DFT results

Formula, Symmetry, lab value, Theory, Result
Cs4BiCl, I4_1/a, -, PBE, ρ 3.43 g/cm³; decomposition energy (negative if stable) 44 meV per atom; cohesive energy (E_coh) 2.00 eV/atom; density of states at the Fermi level 0.04 per eV per atom
ZnV2O6, I4/mmm, ZnV2O6 (C2): volume 11.07 Å³/atom (diffraction), r²SCAN+U, V/N 27.1 Å³ per atom
Pb2MnF6, I4/mmm, -, r²SCAN+U, maximum local magnetic moment 4.16 μB; magnetization 0.00 T; energy advantage of parallel spin alignment over the best alternative arrangement -28 meV per magnetic atom
MoTeS, P2_1/m, -, r²SCAN+D4, V/N 22.6 Å³ per atom
NaLaBiFeO6, P2_1, -, r²SCAN+U, calculated minimum direct band gap 1.51 eV
Fe3NiZnB4, Imm2, -, r2SCAN, B_0 213 GPa
Mn2CrOsO6, R3, -, r²SCAN+U, maximum local magnetic moment 4.10 μB; magnetization 1.10 T; energy advantage of parallel spin alignment over the best alternative arrangement 6.8 meV per magnetic atom
PF5, P63/mmc, -, r²SCAN+D4, position of the strongest Raman peak above 50 cm⁻¹ 805 1/cm; absolute Raman efficiency of the dominant line at wavenumbers greater than 50 cm⁻¹ 29.0 10⁻⁹ per cm and steradian; differential Raman cross-section per unit volume summed over all non-LO lines above 50 cm⁻¹ 52.1 10⁻⁹ per cm and steradian; Raman peak area ratio A_strongest/A_total for non-LO modes above 50 cm⁻¹ 56 %; maximum phonon frequency ω_max at the Gamma point (no NAC) 1001 1/cm
LiB6S3, R-3, -, PBE, V/N 11.7 Å³ per atom
Be5Co3O8, C2, -, r²SCAN+U, formation energy -2.28 eV/atom
AgCuF6, R-3, -, r²SCAN+rVV10, calculated minimum direct band gap 1.36 eV
LuMn2Si2, I4/mmm, -, PBE, V/N 15.2 Å³ per atom
TiMo2Al, Fm-3m, -, r2SCAN, maximum local magnetic moment 0.26 μB; magnetization 0.18 T; unsigned degree of spin polarisation at E_F 12 %; energy advantage of parallel spin alignment over the best alternative arrangement 1.5 meV per magnetic atom
Cs7LiSi8, Pa-3, -, r2SCAN, ρ 3.19 g/cm³; cohesive energy (E_coh) 2.92 eV/atom
tricalcium magnesium disilicate, C2/c, Ca3MgSi2O8 (P21/c): formation enthalpy -3.379 eV/atom (298 K), HSE06, formation energy -3.09 eV/atom
full-Heusler Ru2VGa, -, -, PBE, B_0 239 GPa
Li2NiAlO4, Imma, -, r²SCAN+U, formation energy -2.19 eV/atom
radium bromide, Pnma, -, PBE, net magnetic moment μ 0.00 μ_B/atom
KNaFe2AuO3, C2, -, r2SCAN, V/N 17.5 Å³ per atom
Ta5C4S, R-3m, -, r²SCAN+rVV10, net magnetic moment μ 0.00 μ_B/atom
CsNO2, P21, -, r²SCAN+rVV10, shear modulus 9 GPa; elastic modulus (E) 23 GPa
Mn2CoAs2, P21/m, -, r2SCAN, maximum local magnetic moment 3.98 μB; magnetization 0.00 T; unsigned degree of spin polarisation at E_F 0.0 %; energy advantage of parallel spin alignment over the best alternative arrangement -37 meV per magnetic atom
CoPd, P-6m2, -, r2SCAN, formation energy 0.10 eV/atom
cesium hexafluorohafnate, P-3m1, volume 19.65 Å³/atom (diffraction), r2SCAN, V/N 19.5 Å³ per atom